Computed values

We ran DFT-LDA on InAl3P3Sb (space group P3m1) and found that its mean atomic volume is 23.1 Å³/atom.
When antifluorite lithium telluride is calculated with LC-ωPBE, the mean atomic volume is 22.2 Å³/atom. Measurements on it find a volume of 22.93 Å³/atom (diffraction).
When ordered Cs0.5K0.5LaO2 (space group P-6m2) is calculated with PET-OMat-S+D3(BJ) (machine-learned potential), the mean atomic volume is 19.7 Å³/atom.
When Rb2SeCl4I2 (space group I4/m) is calculated with MACE-MPA-0 (machine-learned potential), the mean atomic volume is 37.1 Å³/atom.
We ran GGA-PBEsol on Ti2CuGe (space group P4/mmm) and found that its mean atomic volume is 14.3 Å³/atom.
When HfNi2Si2 (space group I4/mmm) is calculated with r2SCAN+rVV10, the mean atomic volume is 13.2 Å³/atom.
We ran mBEEF on rhombohedral BaTiO3 (space group R3m) (+3% biaxial strain in the (10-10) plane) and found that its mean atomic volume is 13.7 Å³/atom. In the lab, unstrained BaTiO3 (R3m) shows a volume of 12.84 Å³/atom (diffraction).
When MgTiGa2 (space group P4/mmm) (under uniaxial strain of -0.8% in the [001] direction) is calculated with MS2, the mean atomic volume is 16.1 Å³/atom.
When LaRhNiP2 (space group I-4m2) is calculated with r2SCAN meta-GGA, the mean atomic volume is 16.2 Å³/atom.
We ran optB88-vdW on LiICl2 (space group P6_3/mmc) and found that its mean atomic volume is 27.3 Å³/atom.
When half-Heusler HfIrBi (space group F-43m) is calculated with r2SCANh, the mean atomic volume is 21.7 Å³/atom.
When CaAl2C2 (space group P-3m1) (at 2 GPa) is calculated with optPBE-vdW, the mean atomic volume is 13.0 Å³/atom.
We ran GGA-PBEsol on ordered Zn0.5Cd0.5Se (space group P3m1) (1:1 superlattice) and found that its mean atomic volume is 25.2 Å³/atom.
We ran rVV10 on CoRh3Se8 (space group R-3m) and found that its mean atomic volume is 21.2 Å³/atom.
We ran r2SCAN meta-GGA on SrCd3In6O12Te (space group R3m) and found that its mean atomic volume is 20.8 Å³/atom.
We ran GGA-PBEsol on ordered Na0.5Li0.5BeAs (space group P-3m1) and found that its mean atomic volume is 16.7 Å³/atom.